DFT (PBEsol) predicts that SrLaFeTiO₆ (#216) has a lattice constant a of 7.639 Å, a density of 6.352 g/cm³, a mean distance to the nearest neighbour of 2.053 Å, a shortest distance from Sr to its first shell of neighbours of 2.701 Å and a longest distance from Sr to its first shell of neighbours of 2.701 Å.
PBE+D3(BJ) gives Hf2ZrS6 (C2/m) (-3% biaxial strain in the (001) plane) a lattice constant a of 12.70 Å, a lattice constant b of 3.507 Å, a lattice constant c of 8.636 Å, a density of 5.693 g/cm³, a mean distance to the nearest neighbour of 2.523 Å and a shortest distance from S to its first shell of neighbours of 2.518 Å.
DFT (PBEsol) gives CdInTeSe (#123) (+4.5% strain applied along the [110] axis) a lattice constant a of 4.260 Å, a lattice constant c of 5.783 Å, a density of 6.872 g/cm³, a mean distance to the nearest neighbour of 2.891 Å, a shortest distance from In to its first shell of neighbours of 2.891 Å and a longest distance from In to its first shell of neighbours of 3.091 Å.
DFT (PBE) gives Sc₃TaO₇ (#20) a lattice constant a of 7.304 Å, a lattice constant b of 10.10 Å, a lattice constant c of 7.143 Å, a density of 5.390 g/cm³, a mean distance to the nearest neighbour of 2.029 Å and a shortest distance from Ta to its first shell of neighbours of 1.905 Å.
DFT (PBEsol) gives Ga₃Al₂Sb₃Bi₂ (#160) ((0001) plane strained biaxially by +2%) a lattice constant a of 4.481 Å, a lattice constant c of 53.23 Å, a density of 5.633 g/cm³, a mean distance to the nearest neighbour of 2.691 Å, a shortest distance from Ga to its first shell of neighbours of 2.655 Å and a longest distance from Ga to its first shell of neighbours of 2.739 Å.
PBE+D3(BJ) gives WMoS₄ (#12) (P = 1.5 GPa) a lattice constant a of 24.41 Å, a lattice constant b of 3.139 Å, a lattice constant c of 5.438 Å, a density of 6.672 g/cm³, a mean distance to the nearest neighbour of 2.397 Å and a shortest distance from W to its first shell of neighbours of 2.395 Å.
DFT (PBEsol) gives Cu₃In₂AlO₆ (#12) ((010) plane strained biaxially by +4.5%) a lattice constant a of 15.55 Å, a lattice constant b of 3.018 Å, a lattice constant c of 7.055 Å, a density of 5.761 g/cm³, a mean distance to the nearest neighbour of 1.966 Å and a shortest distance from In to its first shell of neighbours of 2.176 Å.
In the lab, IrTe2 (C2/m) shows a = 19.945, b = 3.996, c = 5.313 Å (powder XRD, on the paper's own axes). In the lab, unstrained IrTe2 (P-3m1) shows a density of 10.3 g/cm³ (X-ray density). DFT (r2SCAN) gives IrTe₂ (#12) ((001) plane strained biaxially by +1%) a lattice constant a of 20.26 Å, a lattice constant b of 4.069 Å, a lattice constant c of 5.341 Å, a density of 10.12 g/cm³, a mean distance to the nearest neighbour of 2.654 Å and a shortest distance from Te to its first shell of neighbours of 2.629 Å.
PBE+U predicts that Mg3FeSi2O8 (Pmc21) has a lattice constant a of 6.089 Å, a lattice constant b of 4.804 Å and a lattice constant c of 10.40 Å.
DFT (PBEsol) predicts that ZrHfMo₄N₆ (#164) has a lattice constant a of 2.893 Å, a lattice constant c of 17.23 Å, a density of 9.805 g/cm³, a mean distance to the nearest neighbour of 2.183 Å, a shortest distance from Hf to its first shell of neighbours of 2.244 Å and a longest distance from Hf to its first shell of neighbours of 2.244 Å.
DFT (PBE) predicts that Ta₇Fe₆ (#166) (FM ordering) has a lattice constant a of 4.939 Å, a lattice constant c of 27.08 Å, a density of 13.95 g/cm³ and a mean distance to the nearest neighbour of 2.575 Å.
DFT (PBEsol) predicts that Ta₂MoCo₉ (#166) (+1.6% strain applied along the [0001] axis) has a lattice constant a of 5.045 Å, a lattice constant c of 18.71 Å, a density of 11.93 g/cm³, a mean distance to the nearest neighbour of 2.456 Å, a shortest distance from Mo to its first shell of neighbours of 2.523 Å and a longest distance from Mo to its first shell of neighbours of 2.545 Å.